compound  space group  case  theory  remark  result  experiment
NdFeO₃  Pm-3m, no. 221  at p = 20 GPa  GGA-PBEsol  not the ground state  cell parameter a 3.663 angstrom; mass per unit volume 8.379 g/cm^3; average distance from each atom to its closest neighbor 1.983 angstrom  NdFeO3 (Pnma) at ambient pressure: density 6.96 g/cm³ (single crystal, X-ray density, X-ray diffraction)
CrAl2N3  Pmmn  -  revPBE  not the ground state  largest single-site spin moment (m_max) 2.335 μ_B  -
wurtzite AlSb  P6₃mc, no. 186  -  PW91  -  volume per atom 30 Å^3/atom  AlSb (F-43m): volume 28.86 Å³/atom (diffraction)
Ga2AlSb3  P63mc  -  PW91  doubtful: it includes the strain energy of another functional's geometry  energy relative to the P3m1 ordering with 17% unlike pairs 0.684 meV atom⁻¹  -
NaCuO  P4/mmm, no. 123  -  GGA-PBEsol  -  bulk modulus B 65 GPa  -
demicheleite-(Br) (BiSBr)  Pnma  +3.6% uniaxial strain along [010]  PBE+D3(BJ)  -  computed min. direct gap 1.899 eV  BiSBr (Pnma): smallest direct gap 2.03 eV (film, photothermal deflection spectroscopy)
MoPbS4  Cmmm  -  GGA-PBEsol  -  volume per atom 23 Å^3/atom  -
PtWSe₂Te₂  Pm, no. 6  -  r²SCAN+rVV10  -  density of states within about 0.2 eV of the Fermi energy 0.332 states/eV per atom  -
Cs4CdNi3F12  R-3m  -  GGA-PBE  -  largest single-site spin moment (m_max) 1.728 μ_B  -
CdSiS₃  -  ultrathin sheet  rev-vdW-DF2  -  average distance from each atom to its closest neighbor 2.431 angstrom; separation of the outermost nuclei along the surface normal 6.273 angstrom; cell parameter a 3.490 angstrom; mean distance d_avg of the 3 nearest atoms from the Cd site 2.491 angstrom  -
HfZrN2  Pmmn  -  GGA-PBEsol  -  density of states within about 0.2 eV of the Fermi energy 0.259 states/eV per atom  -
BaCdMoWO₈  I-4, no. 82  -  GGA-PBE  -  conduction-band effective mass 0.90 m₀  -
Mo₃ReS₈  Pmm2, no. 25  -  DFT-LDA  -  density of states within about 0.4 eV of the Fermi energy 0.278 states/eV per atom  -
In₄Se₃S  P3m1, no. 156  -  PBE+D3(BJ)  -  volume per atom 28 Å^3/atom  -
thortveitite-type Mg₂As₂O₇  C2/m, no. 12  [100] axis strained uniaxially by -1%  WC  doubtful  harmonic average of the effective mass of holes over crystal directions 1.402 m₀  -
Ba₂ZrTiO₆  P4/mmm, no. 123  -1.6% equibiaxial strain in (100)  PBE+U  -  computed band-gap energy 2.6 eV  unstrained Ba2ZrTiO6 (alloy, Pm-3m): band gap 3.3 eV (diffuse reflectance)